Task: estimate the r²SCAN+U result for V3MoO6 [R-3].
Answer: volume per atom 11 Å³ per atom

In experiments on Co2SnZr (Fm-3m), the volume is 15.13 Å³/atom (diffraction).
Task: estimate the r²SCAN result for Heusler Co$_2$SnZr [Fm-3m].
Answer: volume per atom 15 Å³ per atom

Task: estimate the r²SCAN+rVV10 result for rhombohedral In$_2$S$_2$Te [R3m].
Answer: volume per atom 27 Å³ per atom

In experiments on YCrO4 (I41/amd), the volume is 13.17 Å³/atom (diffraction).
Q: What does r²SCAN+U give for YCrO4 [I41/a]?
A: The volume per atom is 12 Å³ per atom.

Task: estimate the GGA-PBEsol result for cubic CoSn [P2$_1$3].
Answer: volume per atom 15 Å³ per atom

Task: estimate the HSE06 result for CuInSeS [I212121].
Answer: volume per atom 23 Å³ per atom

Q: What does r²SCAN give for tetragonal Al$_4$Co$_2$Fe [I4/mmm]?
A: The volume per atom is 13 Å³ per atom.

Task: estimate the r²SCAN result for triclinic Ca$_3$Cr$_2$LaO$_{12}$Ti$_2$ [P1].
Answer: volume per atom 11 Å³ per atom

Q: What does r²SCAN+rVV10 give for Sr2AuSb [Fm-3m]?
A: The volume per atom is 30 Å³ per atom.

Task: estimate the r²SCAN result for Ti2AuN [P63/mmc].
Answer: volume per atom 13 Å³ per atom

Q: What does r²SCAN give for orthorhombic GeS$_4$Sc$_6$ [Cmcm]?
A: The volume per atom is 19 Å³ per atom.

Task: estimate the r²SCAN result for trigonal NiPdSn$_2$ [P-3m1].
Answer: volume per atom 19 Å³ per atom

Q: What does r²SCAN+rVV10 give for tetragonal MgTe$_4$Zn$_3$ [I-42m]?
A: The volume per atom is 29 Å³ per atom.

Task: estimate the HSE06 result for rhombohedral O$_6$Sc$_3$V [R-3].
Answer: volume per atom 11 Å³ per atom

As measured, BaLu2Te4 (Pnma) has a volume of 33.78 Å³/atom (293 K, diffraction).
Q: What does GGA-PBEsol give for orthorhombic BaLu$_2$Te$_4$ [Pnma]?
A: The volume per atom is 33 Å³ per atom.

Q: What does HSEsol give for tetragonal Cu$_2$I$_4$Mn [I-42m]?
A: The volume per atom is 31 Å³ per atom.

In the lab, Ni3Sb4Zr3 (I-43d) shows a volume of 18.60 Å³/atom (295 K, diffraction).
Task: estimate the r²SCAN result for cubic Ni$_3$Sb$_4$Zr$_3$ [I-43d] (no spin).
Answer: volume per atom 19 Å³ per atom

Q: What does r²SCAN+U give for rhombohedral CrO$_3$V [R-3]?
A: The volume per atom is 10 Å³ per atom.

Task: estimate the r²SCAN+U result for Li4Ni3Ti3Sb2O16 [C2/m].
Answer: volume per atom 11 Å³ per atom

Task: estimate the r²SCAN result for Mo2Mn3Si [P63/mmc].
Answer: volume per atom 13 Å³ per atom

Q: What does r²SCAN give for AlS [R3m]?
A: The volume per atom is 23 Å³ per atom.

Task: estimate the GGA-PBEsol result for Mo4Co2C [Fd-3m].
Answer: volume per atom 12 Å³ per atom

Measurements on TaGe2 (P6222) find a volume of 15.79 Å³/atom (diffraction).
Q: What does r²SCAN give for hexagonal tantalum digermanide (TaGe$_2$) [P6$_2$22]?
A: The volume per atom is 16 Å³ per atom.

Task: estimate the r²SCAN result for Sc2GeTe4 [C2/m].
Answer: volume per atom 30 Å³ per atom

Task: estimate the r²SCAN result for orthorhombic B$_3$FeMn [Cmcm].
Answer: volume per atom 8 Å³ per atom

Task: estimate the r²SCAN result for tetragonal NiPt$_8$ [I4/mmm].
Answer: volume per atom 15 Å³ per atom

Q: What does HSE06 give for monoclinic AlIn$_3$N$_4$ [Cm]?
A: The volume per atom is 14 Å³ per atom.

Q: What does r²SCAN give for rhombohedral HgInPSe [R3m]?
A: The volume per atom is 27 Å³ per atom.

Measurements on BaSbF5 (Pbcm) find a volume of 17.44 Å³/atom (diffraction).
Task: estimate the r²SCAN result for BaSbF5 [Pbcm].
Answer: volume per atom 18 Å³ per atom

Task: estimate the r²SCAN+rVV10 result for orthorhombic CuKSe$_2$ [Pmmm].
Answer: volume per atom 26 Å³ per atom

Task: estimate the r²SCAN+rVV10 result for tetragonal CaCl$_{10}$Sr$_4$ [I4/m].
Answer: volume per atom 27 Å³ per atom

Q: What does r²SCAN give for orthorhombic Ni$_5$Zn$_3$ [Cmmm]?
A: The volume per atom is 11 Å³ per atom.